Relaxed structures from a DFT study of interstitial As in ZnTe (F-43m)

They can include metastable forms and reference structures, such as a clean host or a free molecule. Learned potentials proposed many of the starting structures, and made any amorphous part.

A periodic cell (AsTe27Zn27, charge -3), relaxed in r2SCAN+rVV10:
55
Lattice="9.1221 0 -9.1221 0 9.1221 -9.1221 9.1221 9.1221 0" pbc="T T T"
Te 13.765 13.724 -17.027
Te 10.671 10.675 -16.696
Te 16.741 16.746 -16.735
Zn 15.081 12.239 -15.089
Zn 12.335 15.027 -15.032
Te 17.003 13.702 -13.755
Te 10.624 7.615 -13.669
Te 13.699 10.249 -13.661
Te 7.613 10.639 -13.672
As 13.65 13.529 -13.705
Te 13.678 16.991 -13.693
Te 10.334 13.73 -13.602
Zn 14.993 15.002 -12.359
Zn 12.266 12.25 -12.269
Zn 12.148 6.108 -12.144
Zn 9.092 9.104 -12.096
Te 7.505 7.498 -10.742
Te 10.667 10.647 -10.672
Te 16.713 10.665 -10.659
Te 10.631 4.564 -10.63
Te 13.663 7.618 -10.617
Te 4.574 10.638 -10.632
Te 7.62 13.657 -10.623
Te 10.631 16.748 -10.632
Te 13.614 13.7 -10.345
Zn 6.153 9.105 -9.153
Zn 9.135 0.064 -9.112
Zn 6.077 3.055 -9.074
Zn 9.116 6.172 -9.134
Zn 12.097 9.11 -9.093
Zn 9.124 12.103 -9.12
Zn 2.998 6.121 -9.025
Te 7.622 4.566 -7.618
Te 4.578 7.617 -7.625
Te 7.576 10.646 -7.575
Te 13.671 10.637 -7.613
Te 10.627 13.659 -7.618
Te 10.715 7.507 -7.53
Zn 6.099 0.081 -6.097
Zn 3.046 3.056 -6.084
Zn 9.087 3.067 -6.059
Zn 0.097 6.115 -6.12
Zn 6.104 6.108 -6.103
Zn 3.026 9.043 -6.1
Zn 9.156 9.111 -6.146
Te 4.566 4.582 -4.561
Te 7.625 7.618 -4.584
Te 10.636 10.642 -4.575
Zn 0.045 3.062 -3.057
Zn 3.029 0.081 -3.029
Zn 6.087 3.052 -3.036
Zn 9.01 6.13 -2.989
Zn 6.123 9.021 -3.002
Zn 6.134 6.128 -0.105
Zn 3.063 3.066 -0.037

A periodic cell (AsTe27Zn27, charge -1), relaxed in r2SCAN+rVV10 with forces of up to 0.16 eV/Å left:
55
Lattice="9.1221 0 -9.1221 0 9.1221 -9.1221 9.1221 9.1221 0" pbc="T T T"
Te 13.758 13.649 -16.762
Te 10.72 10.697 -16.711
Te 16.574 16.718 -16.576
Zn 9.112 12.116 -15.226
Zn 12.21 15.111 -15.22
Zn 15.108 18.23 -15.108
Te 10.672 13.533 -13.771
Te 16.763 13.653 -13.763
Te 10.657 7.561 -13.74
Te 7.601 10.602 -13.7
Te 13.732 10.56 -13.734
Te 13.688 16.639 -13.69
Zn 9.145 9.094 -12.198
Zn 6.114 12.149 -12.176
Zn 12.213 12.098 -12.211
Zn 15.225 15.117 -12.21
Zn 9.383 15.313 -12.232
As 11.576 16.282 -11.58
Te 7.658 13.626 -10.764
Te 10.67 4.57 -10.672
Te 7.607 7.555 -10.693
Te 13.737 7.56 -10.656
Te 10.676 10.583 -10.672
Te 16.701 10.699 -10.721
Te 13.778 13.532 -10.675
Te 4.613 10.675 -10.628
Te 9.681 16.39 -9.671
Zn 12.247 15.311 -9.392
Zn 9.167 12.182 -9.165
Zn 6.192 15.152 -9.177
Zn 9.141 6.093 -9.139
Zn 6.117 9.098 -9.149
Zn 12.2 9.091 -9.138
Zn 15.228 12.117 -9.107
Zn 8.908 0.366 -8.915
Te 4.581 7.556 -7.674
Te 7.66 10.609 -7.657
Te 10.767 13.629 -7.665
Te 7.628 4.533 -7.627
Te 10.691 7.553 -7.605
Te 13.698 10.603 -7.599
Zn 9.183 15.155 -6.194
Zn 6.112 6.072 -6.107
Zn 3.069 9.069 -6.137
Zn 9.157 9.098 -6.109
Zn 6.124 12.101 -6.121
Zn 12.175 12.149 -6.112
Te 4.593 4.532 -4.593
Te 7.673 7.558 -4.579
Te 10.627 10.677 -4.606
Zn 0.02 3.091 -3.082
Zn 3.088 6.088 -3.087
Zn 6.133 9.066 -3.068
Zn 2.965 0.231 -2.959
Zn 3.084 3.089 -0.025

A periodic cell (AsTe27Zn27, charge +1), relaxed in r2SCAN+rVV10:
55
Lattice="9.1221 0 -9.1221 0 9.1221 -9.1221 9.1221 9.1221 0" pbc="T T T"
Te 16.582 16.754 -16.75
Te 10.521 10.659 -16.717
Te 13.647 13.704 -16.729
Zn 17.983 15.142 -15.224
Zn 9.079 12.199 -15.11
Te 7.45 10.747 -13.698
Te 10.617 13.735 -13.682
Te 13.646 16.746 -13.682
Te 13.765 10.761 -13.603
Te 16.623 13.621 -13.644
Te 10.186 7.552 -13.483
Zn 9.112 3.059 -12.156
Zn 12.081 6.172 -12.187
Zn 15.154 15.235 -12.166
Zn 8.951 9.399 -12.088
Zn 12.092 12.242 -12.146
Te 7.679 7.581 -10.719
Te 13.615 7.67 -10.693
Te 4.571 10.677 -10.698
Te 16.678 10.692 -10.651
Te 7.558 13.757 -10.66
Te 10.658 4.537 -10.631
Te 10.611 10.733 -10.622
Te 13.635 13.722 -10.644
Te 10.622 16.797 -10.635
Zn 6.307 9.288 -9.326
Zn 15.104 6.128 -9.174
Zn 18.124 9.151 -9.154
Zn 6.041 3.095 -9.137
Zn 9.162 6.096 -9.123
Zn 3.026 6.199 -9.098
Zn 12.133 9.185 -9.132
Zn 3.105 12.153 -9.135
Zn 9.118 12.303 -9.124
Te 5.027 7.504 -7.936
Te 7.673 4.51 -7.64
Te 10.639 7.635 -7.62
Te 7.649 10.719 -7.627
Te 13.631 10.71 -7.618
Te 10.614 13.792 -7.568
As 1.936 8.175 -6.75
Zn 3.005 3.109 -6.093
Zn 6.226 6.052 -6.103
Zn 12.139 6.126 -6.09
Zn 3.991 9.026 -6.122
Zn 9.135 9.171 -6.103
Zn 15.107 9.169 -6.097
Zn 6.078 12.198 -6.141
Te 4.492 4.715 -4.637
Te 7.627 7.64 -4.576
Te 10.632 10.688 -4.577
Zn 5.976 3.215 -3.07
Zn 12.135 9.168 -3.064
Zn 9.121 6.146 -3.022
Zn 6.119 9.137 -3.031

A periodic cell (AsTe27Zn27, charge +3), relaxed in r2SCAN+rVV10:
55
Lattice="9.1221 0 -9.1221 0 9.1221 -9.1221 9.1221 9.1221 0" pbc="T T T"
Te 10.632 10.642 -16.735
Te 13.676 13.691 -16.729
Te 16.727 16.733 -16.728
Zn 12.098 9.114 -15.233
Te 10.643 7.596 -13.665
Te 13.665 10.647 -13.66
Te 7.593 10.658 -13.662
Te 16.724 13.688 -13.677
Te 13.673 16.724 -13.677
Te 10.637 13.696 -13.643
As 13.561 13.664 -13.561
Zn 9.109 9.119 -12.207
Zn 6.221 6.21 -12.075
Zn 15.241 9.109 -12.09
Zn 12.004 12.024 -11.988
Te 10.644 4.572 -10.643
Te 13.661 7.597 -10.645
Te 7.647 7.666 -10.564
Te 16.733 10.646 -10.628
Te 4.567 10.655 -10.644
Te 7.58 13.679 -10.649
Te 13.648 13.694 -10.629
Te 10.629 16.761 -10.624
Te 10.541 10.559 -10.541
Zn 9.11 0.015 -9.11
Zn 6.134 2.997 -9.082
Zn 9.126 6.037 -9.117
Zn 6.03 9.15 -9.105
Zn 12.208 9.12 -9.106
Zn 9.096 12.23 -9.094
Zn 2.954 6.177 -9.048
Te 7.592 4.584 -7.583
Te 4.568 7.613 -7.577
Te 10.565 7.668 -7.645
Te 7.626 10.613 -7.629
Te 13.663 10.656 -7.589
Te 10.645 13.679 -7.577
Zn 12.077 6.209 -6.222
Zn 6.165 12.117 -6.166
Zn 6.138 0.051 -6.133
Zn 9.099 2.997 -6.126
Zn 3.048 3.066 -6.056
Zn 0.023 6.14 -6.117
Zn 6.059 6.082 -6.054
Zn 9.106 9.153 -6.029
Te 4.553 4.568 -4.554
Te 7.579 7.612 -4.567
Te 10.644 10.659 -4.566
Zn 2.994 0.051 -2.994
Zn 0.021 3.019 -3
Zn 6.057 3.066 -3.047
Zn 3.044 6.076 -3.044
Zn 9.054 6.181 -2.951
Zn 3.004 3.018 -0.018
Zn 6.119 6.142 -0.028

A periodic cell (AsTe27Zn27, charge -2, atomic moments summing to 0.6 μB), relaxed in r2SCAN+rVV10:
55
Lattice="9.1221 0 -9.1221 0 9.1221 -9.1221 9.1221 9.1221 0" pbc="T T T"
Te 13.77 13.702 -16.955
Te 10.674 10.662 -16.691
Te 16.738 16.751 -16.726
Zn 15.092 12.179 -15.099
Zn 12.32 15.166 -15.047
Te 16.927 13.678 -13.751
Te 10.614 7.584 -13.669
Te 13.697 10.305 -13.67
Te 7.632 10.653 -13.664
As 13.638 13.667 -13.723
Te 13.68 17.081 -13.689
Te 10.409 13.703 -13.594
Zn 15 15.122 -12.36
Zn 12.266 12.179 -12.272
Zn 6.087 12.168 -12.156
Zn 12.156 6.091 -12.15
Zn 9.092 9.097 -12.107
Te 7.517 7.505 -10.729
Te 10.661 10.627 -10.665
Te 16.712 10.648 -10.658
Te 10.634 4.558 -10.635
Te 13.67 7.587 -10.609
Te 4.58 10.651 -10.611
Te 7.619 13.651 -10.624
Te 10.639 16.752 -10.631
Te 13.616 13.678 -10.435
Zn 6.142 9.098 -9.151
Zn 9.136 0.054 -9.108
Zn 6.077 3.052 -9.1
Zn 2.991 6.095 -9.063
Zn 9.11 6.143 -9.136
Zn 12.115 9.107 -9.095
Zn 9.127 12.104 -9.118
Te 7.612 4.557 -7.613
Te 4.577 7.584 -7.633
Te 7.581 10.628 -7.581
Te 13.67 10.653 -7.63
Te 10.63 13.656 -7.615
Te 10.695 7.522 -7.548
Zn 6.12 0.126 -6.114
Zn 3.044 3.048 -6.084
Zn 9.103 3.062 -6.062
Zn 0.06 6.092 -6.128
Zn 6.096 6.092 -6.091
Zn 3.02 9.015 -6.103
Zn 9.151 9.108 -6.128
Te 4.563 4.561 -4.561
Te 7.635 7.587 -4.574
Te 10.619 10.655 -4.578
Zn 0.025 3.055 -3.052
Zn 3.009 0.125 -3.006
Zn 9.049 6.109 -2.968
Zn 6.121 9.007 -3.002
Zn 6.154 6.109 -0.071
Zn 3.059 3.061 -0.02

A periodic cell (AsTe27Zn27, atomic moments summing to 0.6 μB), relaxed in r2SCAN+rVV10 with forces of up to 0.11 eV/Å left:
55
Lattice="9.1221 0 -9.1221 0 9.1221 -9.1221 9.1221 9.1221 0" pbc="T T T"
Te 13.74 13.639 -16.761
Te 10.704 10.685 -16.694
Te 16.609 16.722 -16.601
Zn 12.226 15.159 -15.241
Te 10.692 13.584 -13.762
Te 16.766 13.64 -13.75
Te 10.657 7.567 -13.719
Te 7.622 10.624 -13.687
Te 13.727 10.572 -13.734
Te 13.751 16.671 -13.734
Zn 9.152 9.103 -12.186
Zn 12.216 12.106 -12.203
Zn 15.26 15.148 -12.218
Zn 9.25 15.18 -12.225
As 11.58 16.242 -11.572
Te 10.671 4.562 -10.669
Te 7.623 7.563 -10.687
Te 13.724 7.566 -10.655
Te 10.684 10.601 -10.672
Te 16.685 10.698 -10.722
Te 7.618 13.618 -10.718
Te 13.788 13.566 -10.688
Te 4.592 10.651 -10.646
Te 9.744 16.407 -9.763
Zn 12.241 15.164 -9.276
Zn 6.113 9.096 -9.164
Zn 9.168 12.161 -9.162
Zn 6.143 15.17 -9.153
Zn 6.11 3.017 -9.101
Zn 9.15 6.086 -9.142
Zn 12.2 9.1 -9.14
Zn 8.866 0.371 -8.897
Te 4.569 7.56 -7.679
Te 7.649 10.603 -7.658
Te 7.633 4.548 -7.624
Te 10.691 7.563 -7.616
Te 13.698 10.62 -7.613
Te 10.728 13.624 -7.633
Zn 3.076 3.032 -6.099
Zn 9.114 3.026 -6.093
Zn 6.112 6.083 -6.113
Zn 3.067 9.063 -6.119
Zn 9.161 9.1 -6.119
Zn 6.126 12.107 -6.125
Zn 9.17 15.168 -6.142
Zn 6.038 0.042 -6.026
Te 4.593 4.551 -4.592
Te 7.672 7.566 -4.577
Te 10.634 10.668 -4.615
Zn 3.052 0.176 -3.085
Zn 6.088 3.025 -3.07
Zn 0.035 3.074 -3.07
Zn 3.08 6.081 -3.075
Zn 6.115 9.066 -3.069
Zn 3.067 3.065 -0.03

A periodic cell (AsTe27Zn27, charge +2, atomic moments summing to 0.6 μB), relaxed in r2SCAN+rVV10 with forces of up to 0.17 eV/Å left:
55
Lattice="9.1221 0 -9.1221 0 9.1221 -9.1221 9.1221 9.1221 0" pbc="T T T"
Te 13.707 13.726 -16.873
Te 10.623 10.704 -16.743
Te 16.716 16.746 -16.733
Zn 12.071 9.158 -15.257
Zn 9.133 6.148 -15.232
Zn 6.088 9.116 -15.197
Te 10.634 7.63 -13.675
Te 7.577 10.64 -13.673
Te 13.679 10.633 -13.667
As 13.611 13.338 -13.713
Te 16.732 13.689 -13.693
Te 13.664 16.697 -13.673
Te 10.611 13.696 -13.646
Zn 12.163 6.108 -12.178
Zn 9.079 9.118 -12.184
Zn 9.134 3.035 -12.14
Zn 6.059 6.09 -12.079
Zn 15.293 9.156 -12.062
Zn 12.009 12.188 -11.89
Te 10.626 4.604 -10.663
Te 13.661 7.649 -10.672
Te 4.552 10.635 -10.665
Te 7.595 13.679 -10.674
Te 7.591 7.599 -10.627
Te 10.558 10.573 -10.561
Te 16.732 10.709 -10.581
Te 10.634 16.748 -10.593
Te 13.649 13.713 -10.465
Zn 9.115 0.034 -9.1
Zn 9.105 6.078 -9.117
Zn 6.037 9.123 -9.144
Zn 12.193 9.133 -9.082
Zn 9.116 12.237 -9.11
Zn 6.09 3.041 -9.004
Zn 2.975 6.159 -8.995
Te 7.656 10.579 -7.668
Te 10.608 7.62 -7.618
Te 7.603 4.607 -7.545
Te 4.565 7.649 -7.546
Te 13.666 10.633 -7.546
Te 10.628 13.679 -7.545
Zn 6.231 12.197 -6.31
Zn 12.143 6.13 -6.171
Zn 9.09 3.027 -6.071
Zn 3.037 3.05 -6.039
Zn 6.057 6.108 -6.031
Zn 9.136 9.131 -6.037
Te 4.547 4.573 -4.546
Te 7.59 7.631 -4.54
Te 10.639 10.642 -4.54
Zn 6.057 3.051 -3.05
Zn 9.089 6.162 -2.968
Zn 12.129 9.12 -3.017
Zn 3.014 3.042 -0.071
Zn 6.142 6.173 -0.103

A periodic cell (AsTe27Zn27, charge +3), relaxed in r2SCAN+rVV10 with forces of up to 0.14 eV/Å left:
55
Lattice="9.1221 0 -9.1221 0 9.1221 -9.1221 9.1221 9.1221 0" pbc="T T T"
Te 10.649 10.812 -16.722
Te 13.651 13.703 -16.695
Te 16.627 16.633 -16.61
Zn 12.159 9.173 -15.211
Zn 15.197 12.2 -15.204
Zn 9.169 6.08 -15.053
Te 10.651 7.688 -13.675
Te 7.634 10.676 -13.678
Te 13.671 10.694 -13.693
Te 10.654 13.703 -13.705
Te 16.683 13.714 -13.668
Te 13.67 16.717 -13.683
Zn 9.198 3.191 -12.205
Zn 15.202 9.192 -12.165
Zn 12.158 12.202 -12.171
Zn 6.101 6.149 -12.132
Zn 12.16 6.189 -12.145
Zn 9.123 9.162 -12.127
Te 10.652 4.668 -10.653
Te 10.653 10.688 -10.656
Te 16.673 10.882 -10.686
Te 7.559 13.687 -10.676
Te 13.691 13.71 -10.677
Te 10.753 16.647 -10.722
Te 7.606 7.65 -10.642
Te 13.687 7.693 -10.643
Te 4.573 10.678 -10.607
Zn 12.188 3.169 -9.205
Zn 15.06 6.084 -9.152
As 9.077 0.142 -9.149
Zn 3.194 6.082 -9.062
Zn 9.125 6.161 -9.128
Zn 6.13 9.165 -9.12
Zn 12.129 9.165 -9.123
Zn 9.132 12.12 -9.116
Zn 9.146 15.196 -9.118
Zn 6.035 3.188 -9.041
Te 7.595 4.668 -7.601
Te 10.638 7.65 -7.612
Te 4.579 7.69 -7.59
Te 7.594 10.692 -7.588
Te 13.676 10.678 -7.631
Te 10.693 13.68 -7.547
Zn 9.039 3.165 -6.064
Zn 12.123 6.138 -6.106
Zn 6.109 6.184 -6.085
Zn 9.131 9.165 -6.121
Zn 5.956 0.164 -5.954
Zn 3.185 2.98 -5.937
Te 4.57 4.683 -4.555
Te 7.603 7.698 -4.56
Te 10.611 10.681 -4.564
Zn 3.156 0.167 -3.15
Zn 5.963 2.989 -3.162
Zn 9.082 6.095 -3.17

A periodic cell (AsTe27Zn27, charge +3), relaxed in r2SCAN+rVV10:
55
Lattice="9.1221 0 -9.1221 0 9.1221 -9.1221 9.1221 9.1221 0" pbc="T T T"
Te 10.705 10.637 -16.709
Te 13.711 13.651 -16.748
Te 16.72 16.665 -16.726
Zn 12.163 9.088 -15.16
Te 13.753 16.758 -13.76
Te 10.653 7.58 -13.671
Te 13.709 10.621 -13.709
Te 10.616 13.629 -13.712
Te 16.746 13.65 -13.714
Te 7.614 10.638 -13.617
Zn 6.251 6.09 -12.177
Zn 9.164 9.088 -12.16
Zn 15.162 9.084 -12.163
Zn 12.17 11.994 -12.154
As 12.166 15.236 -12.153
Te 10.65 4.557 -10.653
Te 13.669 7.579 -10.657
Te 16.706 10.636 -10.706
Te 7.62 7.626 -10.619
Te 10.617 10.621 -10.615
Te 4.59 10.653 -10.614
Te 13.721 13.622 -10.61
Te 7.584 13.653 -10.615
Te 10.565 16.763 -10.575
Zn 9.162 6.088 -9.162
Zn 12.164 9.086 -9.163
Zn 6.096 9.138 -9.107
Zn 9.113 12.159 -9.108
Zn 6.245 2.88 -8.955
Zn 3.03 6.093 -8.955
Zn 8.941 0.181 -8.945
Te 7.604 4.63 -7.599
Te 4.585 7.628 -7.582
Te 10.618 7.625 -7.622
Te 7.603 10.642 -7.602
Te 13.619 10.635 -7.615
Te 10.616 13.654 -7.581
Zn 6.256 0.178 -6.255
Zn 12.178 6.089 -6.252
Zn 8.965 2.887 -6.234
Zn 3.038 3.074 -6.051
Zn 0.033 6.084 -6.05
Zn 9.111 9.136 -6.093
Zn 6.093 12.156 -6.094
Zn 6.045 6.091 -6.041
Te 4.554 4.558 -4.554
Te 7.585 7.627 -4.584
Te 10.614 10.655 -4.59
Zn 3.045 0.165 -3.046
Zn 0.029 3.071 -3.044
Zn 6.052 3.075 -3.033
Zn 3.041 6.069 -3.043
Zn 8.963 6.085 -3.032
Zn 3.044 3.072 -0.031
Zn 6.05 6.083 -0.036

A periodic cell (AsTe27Zn27, charge +2, atomic moments summing to 0.6 μB), relaxed in r2SCAN+rVV10:
55
Lattice="9.1221 0 -9.1221 0 9.1221 -9.1221 9.1221 9.1221 0" pbc="T T T"
Te 10.577 10.691 -16.727
Te 13.653 13.713 -16.711
Te 16.601 16.75 -16.747
Zn 15.203 12.223 -15.229
Zn 18.019 15.135 -15.209
Te 7.501 10.697 -13.698
Te 10.618 13.746 -13.686
Te 13.65 16.748 -13.684
Te 13.737 10.76 -13.583
Te 16.644 13.66 -13.622
Te 10.364 7.568 -13.542
Zn 9.133 3.062 -12.167
Zn 6.041 6.15 -12.152
Zn 8.996 9.342 -12.085
Zn 12.074 12.264 -12.133
Te 7.657 7.605 -10.671
Te 13.635 7.663 -10.67
Te 4.574 10.66 -10.69
Te 16.681 10.708 -10.66
Te 7.564 13.733 -10.654
Te 10.621 16.78 -10.653
Te 10.645 4.568 -10.646
Te 10.621 10.723 -10.615
Te 13.669 13.71 -10.649
Zn 6.258 9.278 -9.253
Zn 15.121 6.099 -9.173
Zn 18.117 9.141 -9.199
Zn 12.14 15.239 -9.174
Zn 6.048 3.083 -9.109
Zn 9.165 6.119 -9.105
Zn 12.137 9.179 -9.124
Zn 9.102 12.273 -9.12
Te 4.858 7.541 -7.816
Te 7.649 4.546 -7.635
Te 10.639 7.65 -7.609
Te 7.632 10.722 -7.591
Te 13.641 10.694 -7.614
Te 10.63 13.764 -7.568
As 1.756 8.064 -6.944
Zn 3.762 9.331 -6.292
Zn 3.021 3.081 -6.078
Zn 6.196 6.065 -6.06
Zn 12.136 6.141 -6.091
Zn 9.133 9.174 -6.091
Zn 15.116 9.167 -6.088
Zn 9.06 3.102 -5.976
Te 4.54 4.636 -4.616
Te 7.619 7.651 -4.57
Te 10.633 10.681 -4.569
Zn 6.032 3.143 -3.057
Zn 12.144 9.167 -3.07
Zn 3.068 6.099 -3.05
Zn 9.092 6.126 -3.031
Zn 6.111 9.123 -3.029
Zn 3.153 3.107 -0.081

A periodic cell (AsTe27Zn27, charge +2, atomic moments summing to 0.6 μB), relaxed in r2SCAN+rVV10 with forces of up to 0.14 eV/Å left:
55
Lattice="9.1221 0 -9.1221 0 9.1221 -9.1221 9.1221 9.1221 0" pbc="T T T"
Te 16.709 16.684 -16.764
Te 10.555 10.613 -16.736
Te 13.638 13.676 -16.708
Te 7.889 10.56 -13.898
Te 10.72 7.507 -13.801
Te 13.697 10.621 -13.732
Te 10.722 13.718 -13.697
Te 16.707 13.691 -13.723
Te 13.683 16.786 -13.669
Zn 9.396 9.019 -12.222
Zn 12.255 12.185 -12.209
Zn 18.206 12.184 -12.19
Zn 15.205 15.225 -12.221
As 7.411 10.918 -11.363
Te 10.58 4.612 -10.689
Te 13.706 7.577 -10.703
Te 7.598 7.674 -10.738
Te 10.789 10.627 -10.661
Te 16.708 10.654 -10.675
Te 7.609 13.656 -10.708
Te 13.721 13.708 -10.676
Te 10.582 16.679 -10.657
Te 4.258 10.598 -10.478
Zn 6.103 3.07 -9.157
Zn 9.135 6.186 -9.155
Zn 12.174 15.203 -9.184
Zn 15.084 6.102 -9.076
Zn 6.052 9.135 -9.114
Zn 12.268 9.098 -9.104
Zn 9.22 12.111 -9.105
Zn 11.955 3.165 -9.02
Te 7.603 4.628 -7.675
Te 4.543 7.592 -7.648
Te 10.668 7.638 -7.628
Te 7.594 10.652 -7.636
Te 13.734 10.67 -7.612
Te 10.667 13.684 -7.648
Zn 9.245 3.258 -6.209
Zn 6.122 6.142 -6.142
Zn 12.191 6.166 -6.09
Zn 9.127 9.136 -6.122
Zn 15.176 9.099 -6.113
Zn 3.055 9.152 -6.138
Zn 12.12 12.115 -6.131
Zn 6.075 12.171 -6.099
Zn 9.101 15.164 -6.136
Te 4.51 4.597 -4.689
Te 7.597 7.62 -4.603
Te 10.599 10.66 -4.589
Zn 9.147 6.11 -3.168
Zn 3.041 6.075 -3.06
Zn 6.096 9.144 -3.071
Zn 12.044 9.1 -3.085
Zn 5.44 3.303 -2.766
Zn 9.065 9.116 -0.059

A periodic cell (AsTe27Zn27, charge +1), relaxed in r2SCAN+rVV10:
55
Lattice="9.1221 0 -9.1221 0 9.1221 -9.1221 9.1221 9.1221 0" pbc="T T T"
Zn 9.165 9.13 -18.174
Te 10.378 11.146 -16.955
Te 13.709 13.737 -16.699
Te 16.775 16.706 -16.656
Zn 12.028 10.081 -15.311
Zn 6.098 9.111 -15.177
Zn 15.206 12.192 -15.212
Te 7.638 10.629 -13.683
Te 13.694 16.732 -13.655
Te 10.577 7.315 -13.559
Te 13.737 10.715 -13.612
Te 16.671 13.615 -13.62
Te 10.646 13.736 -13.633
Zn 9.148 9.139 -12.161
Zn 6.078 6.099 -12.14
Zn 3.052 9.111 -12.127
Zn 6.136 12.089 -12.083
Zn 12.139 12.189 -12.141
Zn 9.137 15.219 -12.071
Te 10.61 4.65 -10.696
Te 13.722 13.617 -10.669
Te 7.592 7.633 -10.633
Te 13.72 7.586 -10.607
Te 4.536 10.63 -10.581
Te 10.675 10.604 -10.642
Te 16.731 10.61 -10.623
Te 7.623 13.649 -10.596
Te 10.687 16.714 -10.571
Zn 12.23 3.25 -9.227
Zn 12.142 15.015 -9.174
Zn 6.103 3.019 -9.101
Zn 9.125 6.142 -9.106
Zn 6.06 9.138 -9.077
Zn 12.185 9.11 -9.097
Zn 9.102 12.066 -9.116
Zn 6.146 15.223 -9.088
Te 7.53 4.655 -7.619
Te 4.669 7.315 -7.643
Te 10.649 7.611 -7.579
Te 13.713 10.612 -7.588
Te 10.63 13.535 -7.594
Te 7.579 10.599 -7.549
As 2.238 7.961 -6.864
Zn 12.168 6.12 -6.052
Zn 12.168 12.086 -6.055
Zn 9.048 15.006 -6.076
Zn 8.987 3.258 -5.985
Zn 9.131 9.11 -6.042
Zn 6.118 6.007 -5.901
Te 4.598 4.43 -4.512
Te 7.625 7.586 -4.5
Te 10.64 10.606 -4.513
Zn 0.009 3.018 -3.009
Zn 3.203 6.002 -2.991
Zn 6.1 9.089 -3.006

A periodic cell (AsTe27Zn27, atomic moments summing to 0.5 μB), relaxed in r2SCAN+rVV10:
55
Lattice="9.1221 0 -9.1221 0 9.1221 -9.1221 9.1221 9.1221 0" pbc="T T T"
Te 10.572 10.582 -16.742
Te 16.768 16.804 -16.705
Te 13.282 13.508 -16.407
Zn 15.136 12.117 -15.192
Te 7.589 10.562 -13.778
Te 10.626 7.546 -13.722
Te 13.633 10.586 -13.685
Te 10.607 13.7 -13.725
Te 16.665 13.674 -13.738
Te 13.661 16.754 -13.708
Zn 9.109 9.092 -12.218
Zn 15.194 9.164 -12.195
Zn 12.121 12.159 -12.208
Zn 15.168 15.209 -12.205
Te 8.029 13.427 -11.144
Te 10.618 4.55 -10.661
Te 7.564 7.597 -10.688
Te 13.615 7.679 -10.737
Te 4.512 10.646 -10.705
Te 10.672 10.554 -10.7
Te 16.705 10.672 -10.69
Te 13.641 13.68 -10.698
Te 10.641 16.764 -10.674
Zn 9.088 6.091 -9.165
Zn 15.199 6.493 -9.161
Zn 6.05 9.148 -9.181
Zn 9.173 12.088 -9.192
Zn 15.176 12.192 -9.168
As 6.101 13.336 -9.236
Zn 12.139 15.208 -9.17
Zn 12.072 2.987 -9.137
Zn 12.162 9.139 -9.137
Te 4.534 7.605 -7.659
Te 10.586 7.638 -7.66
Te 10.607 13.671 -7.673
Te 7.582 4.559 -7.637
Te 7.57 10.652 -7.647
Te 13.658 10.666 -7.64
Zn 9.094 3.037 -6.114
Zn 6.054 6.094 -6.139
Zn 3.007 9.099 -6.111
Zn 15.153 9.14 -6.137
Zn 9.078 9.164 -6.145
Zn 12.129 12.192 -6.118
Zn 9.097 15.171 -6.12
Zn 12.024 6.24 -6.024
Te 4.557 4.558 -4.599
Te 7.547 7.649 -4.639
Te 10.608 10.654 -4.614
Zn 6.068 2.974 -3.161
Zn 9.19 6.281 -3.194
Zn 3.03 6.052 -3.06
Zn 12.137 9.157 -3.087
Zn 9.102 12.196 -3.1
Zn 9.092 9.157 -0.064

A periodic cell (AsTe27Zn27, charge -1), relaxed in r2SCAN+rVV10 with forces of up to 0.11 eV/Å left:
55
Lattice="9.1221 0 -9.1221 0 9.1221 -9.1221 9.1221 9.1221 0" pbc="T T T"
Zn 9.246 9.279 -18.133
Te 14.088 13.601 -16.93
Te 16.819 16.82 -16.702
Te 10.743 10.767 -16.618
Zn 9.11 6.099 -15.173
Zn 12.204 9.134 -15.151
Zn 9.121 12.198 -15.074
As 12.374 13.466 -14.736
Te 10.658 7.596 -13.657
Te 16.69 13.679 -13.694
Te 7.618 10.599 -13.634
Te 13.793 10.558 -13.624
Te 13.794 16.936 -13.601
Zn 14.093 14.305 -13.187
Te 10.285 13.407 -13.064
Zn 9.114 3.124 -12.124
Zn 12.191 6.103 -12.13
Zn 9.039 8.997 -12.056
Zn 6.139 12.169 -12.124
Zn 12.23 11.949 -11.951
Te 7.427 7.384 -10.819
Te 10.684 4.585 -10.596
Te 13.745 7.599 -10.607
Te 4.632 10.655 -10.593
Te 16.782 10.665 -10.598
Te 7.684 13.694 -10.61
Te 13.669 13.66 -10.608
Te 10.633 10.456 -10.548
Te 10.733 16.848 -10.547
Zn 9.049 6.166 -9.208
Zn 6.196 9.006 -9.216
Zn 6.284 15.324 -9.168
Zn 6.153 3.104 -9.105
Zn 3.08 6.103 -9.084
Zn 12.253 9.115 -9.056
Zn 9.197 12.122 -9.1
Zn 3.161 12.237 -9.095
Te 10.577 7.678 -7.676
Te 7.683 10.521 -7.659
Te 4.608 7.619 -7.572
Te 13.721 10.705 -7.591
Te 10.655 13.702 -7.583
Te 7.677 4.587 -7.55
Zn 6.136 0.089 -6.097
Zn 3.08 3.107 -6.053
Zn 6.134 6.107 -6.056
Zn 12.192 6.592 -6.102
Zn 6.252 12.035 -6.123
Zn 9.2 9.178 -6.039
Te 4.621 4.582 -4.518
Te 7.678 7.624 -4.543
Te 10.666 10.72 -4.526
Zn 3.087 0.125 -3.005
Zn 6.167 9.098 -2.99
Zn 9.132 6.301 -2.862
